First-principles data

Cd2 S2 Se3 Zn3 (Imm2, orthorhombic) / HSE06 hybrid DFT / lattice parameter a 4.054 Å / b 4.071 Å / c-axis length 29.05 Å / D_calc 5.001 g/cc / ⟨d_NN⟩ 2.476 Å / shortest interatomic contact 2.385 Å
Bi2GeO5 (Cmc21) / r2SCAN meta-GGA / cell volume per atom 14.7 Å^3/atom; vs measured: volume 14.46 Å³/atom (diffraction)